Within r²SCAN+rVV10, Nb₂Co₂InBi (space group I4̄2d) is found to have a cell volume per atom of 18 Å³ per atom.
WOsGe (space group F-43m) was studied in HSE06 hybrid DFT, where its cell volume per atom equals 17 Å³ per atom.
TeO2 (space group P3121) was studied in HSE06 hybrid DFT, where its cell volume per atom equals 16 Å³ per atom. Experiment gives TeO2 (P41212) a volume of 14.70 Å³/atom (diffraction).
Within r2SCAN meta-GGA, YNiSi₂ (space group Cmcm) is found to have a cell volume per atom of 16 Å³ per atom.
Fe₂CrTi₂O₈ (space group Pc) was studied in r²SCAN+U, where its cell volume per atom equals 10 Å³ per atom.
Within r2SCAN meta-GGA, AlCr2Nb3O12 (space group P2/c) is found to have a cell volume per atom of 10 Å³ per atom.
Na₃Li₂Cu₃Ti₄O₁₂ (space group C2/m) was studied in r²SCAN+U, where its cell volume per atom equals 11 Å³ per atom.
Within r2SCAN meta-GGA, Sr₈Zr₂Ta₁₉Fe₁₉Co₂Sb₂₁S₈ (space group P3m1) is found to have a cell volume per atom of 19 Å³ per atom.
delafossite LuAgO2 (space group R-3m) was studied in r2SCAN meta-GGA, where its cell volume per atom equals 16 Å³ per atom.
Bi₂SiO₅ (space group Cmc2₁) was studied in r2SCAN meta-GGA, where its cell volume per atom equals 14 Å³ per atom.
Within r2SCAN meta-GGA, SrPt₂AuO₆ (space group Cmmm) is found to have a cell volume per atom of 13 Å³ per atom.
Gd₂Mn₂Ni₅Cu₃ (space group Cmcm) was studied in r2SCAN meta-GGA, where its cell volume per atom equals 14 Å³ per atom.
Within HSE06 hybrid DFT, ordered Ga₀.₇₅Al₁.₂₅O₃ (space group R3) is found to have a cell volume per atom of 9 Å³ per atom.
Within SCAN, Tl2Nb2O7 (space group I212121) is found to have a cell volume per atom of 14 Å³ per atom.
LiMg₄Cu₄Ge₄ (space group P4̄3m) was studied in r²SCAN+rVV10, where its cell volume per atom equals 16 Å³ per atom.
CaScTaNbO₃N₃ (space group R3) was studied in HSE06 hybrid DFT, where its cell volume per atom equals 12 Å³ per atom.